| compound | space group | case | theory | remark | result | expt. |
|---|---|---|---|---|---|---|
| LaSc2RuO6 | R3 | Zr atom occupying a Sc lattice site (site 2 of 2), with 12.5% zirconium | DFT-PBEsol | - | calculated largest E_g near the Fermi energy 1.435 eV; calculated highest occupied to lowest unoccupied eigenvalue gap 0.000 eV | - |
| TiSi2O6 | C222 | neutral F interstitial, 36-atom cell, from the pure elements | SevenNet-l3i5+D3(BJ) (machine-learned potential) | - | E_f -0.73 eV | - |
| Ge2STe | Cm | - | DFT-HSE06 | - | calculated band gap 0.74 eV | - |
| antiperovskite Ti3AlC | - | - | DFT-PBEsol | - | density of electronic states g(E) within roughly 0.4 eV on either side of the Fermi level 0.668 states/eV per atom | - |
| Hf2ZrTiNb2N6 | C2 | - | PET-OMAD-S (machine-learned potential) | - | highest Γ-point phonon frequency of the simulation cell 606.3 cm-1; energy relative to the composition-weighted average of HfTiNbN3 and HfZrNbN3 in their Imm2 forms 3.635 meV atom⁻¹ | - |
| InAl6 | - | (100)-oriented slab, approx. thickness: 14 Å, orientation: {221} (parent cubic basis), substitution: Sn for outermost Al | DFT-PBEsol | - | mean NN distance 2.815 Å; thickness t measured between outermost atomic centres 14.56 Å; nearest-neighbour separation between a substitutional atom and the host film 2.897 Å | - |
| Sn3GeO8 | P2/m | neutral Ge on the Sn site (site 2 of 2), relative to the pure elements, supercell of 24 atoms | DFT-PBEsol | doubtful | E_f 0.33 eV | - |
| Sn3Ge2Pb | Imm2 | - | DFT-PBEsol | - | lattice parameter along the a axis 4.434 Å; b-axis length 13.39 Å; lattice parameter c 6.345 Å; calculated density 6.249 g cm⁻³; mean NN distance 2.693 Å; shortest nearest-neighbor distance 2.653 Å | - |
| CoPt2Ni | Pmmm | - | EAM (force field) | - | lowest zone-centre optic mode frequency (negative when imaginary) 72.95 cm-1 | - |
| TiTaAl6 | Cmmm | neutral vacant Ta site, relative to the pure elements, supercell of 32 atoms | DFT-PBEsol | - | E_f 2.19 eV | - |
| Hf2CN | C2/m | neutral C interstitial, 32-atom cell | DFT-r2SCAN | - | displacement d_max of the most displaced host atom 1.332 Å | - |
| Cr2Si2Te5S | - | nanosheet | DFT-HSE06 | - | magnetization M 0.60 μB/atom | - |
| Al5P4As | R3m | Se atom occupying an As lattice site, 1 out of 4 | DFT (LDA) | - | lattice parameter along the a axis 3.876 Å; lattice parameter c 47.34 Å; mean dopant-site bond length (CN = 4) 2.501 Å; change in average atomic volume -0.330 % | - |
| KAlTe2 | I4/mcm | Ge atom occupying an Al lattice site, biaxial ε_∥ = -2% on (001), doping level 1/8 | DFT-PBEsol | - | energy of substitution 1.45 eV | - |
| (111)-oriented Cu3Pt surface | Pm-3m | slab thickness = 8.6 Å | DFT-PBE | - | mean NN distance 2.609 Å; slab thickness between the outermost nuclei 6.447 Å; shortest nearest-neighbor distance 2.600 Å | - |
| WSSe | P-3m1 | - | HSE06@PBE | - | calculated band gap 0.69 eV | WSSe (P3m1): optical gap = 1.84 eV (film, 1 layer, photoluminescence band centre) |
| Hf2Au | I4/mmm | Nb atom occupying a Hf lattice site, with 25% niobium | DFT-PBEsol | - | density of electronic states g(E) within roughly 0.4 eV on either side of the Fermi level 0.805 states/eV per atom | - |
| RbAu4In2 | I4/mcm | neutral vacant In site, 28 atoms/cell | DFT-r2SCAN | - | density of electronic states g(E) within roughly 0.4 eV on either side of the Fermi level 0.301 states/eV per atom | - |
| (100)-oriented NiAgIn4 surface | I422 | slab thickness = 10.0 Å | DFT-PBEsol | - | mean NN distance 2.655 Å; slab thickness between the outermost nuclei 8.588 Å; shortest nearest-neighbor distance 2.594 Å | - |
| NaMgBO3 | C2/c | neutral O vacancy (5-fold site), 36-atom cell, from the pure elements | DFT-r2SCAN | - | E_f 6.73 eV | - |
| (010)-oriented Zn4SSeTe2 surface | Cm | slab thickness = 10.4 Å | DFT-r2SCAN | doubtful: it includes the strain energy of another functional's geometry | surface energy per unit area 0.33 J/m^2 | - |
| WMoS3Se | P3m1 | V substituting for W, 1 in 4 | r2SCAN+rVV10 | - | calculated largest E_g near the Fermi energy 0.704 eV; calculated highest occupied to lowest unoccupied eigenvalue gap 0.000 eV | - |
| (11-20)-oriented GaAlN2 surface | P3m1 | slab thickness = 4.7 Å | HSE06@PBE | - | EA 3.38 eV | - |
| TlI | - | (110) film, about 15 Å thick, with Rb for the outermost Tl | HSE06@PBE | - | ionisation energy 5.14 eV | - |